Computed values

Experiment gives unstrained AlN (P63mc) a band gap of 6.1 eV. wurtzite AlN (P63mc) (+1.6% biaxial strain in the (11-20) plane) was studied in GW (G0W0@PBE), where its calculated direct gap Eg,dir equals 5.600 eV.
Within HSE06@PBE, KNaH2S2 (Pm) (-1.5% biaxial strain in the (001) plane) is found to have a calculated direct gap Eg,dir of 3.921 eV.
monoclinic SnCO₄ (Cc) was studied in HSE06@PBE, where its calculated direct gap Eg,dir equals 3.515 eV.
rhombohedral Rb₂Sn₂O₃ (R3̄m) (+1% biaxial strain in (0001), no Poisson relaxation) was studied in AM05, where its calculated direct gap Eg,dir equals 1.335 eV.
A 2D sheet of GeSe (uniaxial strain of +1.6% in the sheet plane, transverse to the shortest primitive vector, no Poisson relaxation) was studied in HSE06@PBE, where its calculated direct gap Eg,dir equals 3.123 eV.
As measured, Tl3AsSe3 (R3m) has a band gap of 1.3 eV. rhombohedral Tl₃AsSe₃ (R3m) was studied in rSCAN, where its calculated direct gap Eg,dir equals 0.983 eV.
monoclinic Cs₂SnGeCl₆ (Pm) was studied in MS2, where its calculated direct gap Eg,dir equals 3.734 eV.
tetragonal RbTcO₄ (I4₁/a) (under 3 GPa) was studied in HSE06, where its calculated direct gap Eg,dir equals 4.843 eV.
trigonal SnSi₄C₅ (P3m1) (-3.6% (0001) biaxial strain) was studied in HSE06, where its calculated direct gap Eg,dir equals 2.822 eV.
Within PBE0, a 2D sheet of GeBiInTe₄ (+1% in-plane biaxial strain) is found to have a calculated direct gap Eg,dir of 1.707 eV.
Within HSE06@PBE, In2GaAlN4 (P3m1) (+0.8% biaxial strain in the (0001) plane) is found to have a calculated direct gap Eg,dir of 1.527 eV.
orthorhombic Ca₂SnTiO₆ (Pmm2) was studied in HSE06, where its calculated direct gap Eg,dir equals 4.909 eV.
Within r²SCAN, monoclinic CdSnSi₂O₆ (C2/c) (-1.2% (001) biaxial strain) is found to have a calculated direct gap Eg,dir of 3.631 eV.
triclinic TiSi₂GeO₈ (P1̄) was studied in GLLB-SC, where its calculated direct gap Eg,dir equals 3.867 eV.
Within r²SCAN, tetragonal GeSn₃O₄ (P4mm) is found to have a calculated direct gap Eg,dir of 1.858 eV.
When unstrained SiO2 (P42/mnm) is measured, the optical gap is 8.75 eV (single crystal, 290 K, optical absorption threshold). Within PBEsol, orthorhombic tridymite (SiO₂) (C222₁) (-1.6% (100) biaxial strain) is found to have a calculated direct gap Eg,dir of 5.649 eV.
Within PBEsol+U, smithsonite (ZnCO3) (R-3c) (+1% uniaxial strain along [1-100]) is found to have a calculated direct gap Eg,dir of 4.911 eV.
Experimentally, unstrained CdS (hexagonal, P63mc) has a band gap of 2.42 eV. Within HSE06@PBE, wurtzite CdS (-1% (0001) biaxial strain) is found to have a calculated direct gap Eg,dir of 2.097 eV.
monoclinic GeZr₂O₆ (C2) (uniaxial [001] strain of +1%) was studied in HSE06@PBE, where its calculated direct gap Eg,dir equals 6.248 eV.
tetragonal Rb₃TiF₇ (P4/mbm) (-0.5% (001) biaxial strain) was studied in PBEsol, where its calculated direct gap Eg,dir equals 3.121 eV.
When unstrained ZnIn2S4 (hexagonal, P63mc) is measured, the band gap is 2.4 eV (powder, UV-vis diffuse reflectance). ZnIn2S4 (I41/amd) (on the lattice of ZnMn2S4) was studied in PBE, where its calculated direct gap Eg,dir equals 1.809 eV.
Hf3ZrO8 (P-4m2) was studied in GW (G0W0@PBE), where its calculated direct gap Eg,dir equals 6.080 eV.
When unstrained GaAs (cubic, F-43m) is measured, the band gap is 1.35 eV. wurtzite GaAs (P63mc) (+3.6% uniaxial strain along [0001]) was studied in GW (G0W0@PBE), where its calculated direct gap Eg,dir equals 0.547 eV.
Experimentally, unstrained HfO2 (monoclinic, P21/c) has a smallest direct gap of 5.61 eV (powder, 300 K, diffuse reflectance). Within vdW-DF-cx, monoclinic HfO₂ (P2₁/c) (uniaxial [010] strain of -1.5%) is found to have a calculated direct gap Eg,dir of 4.022 eV.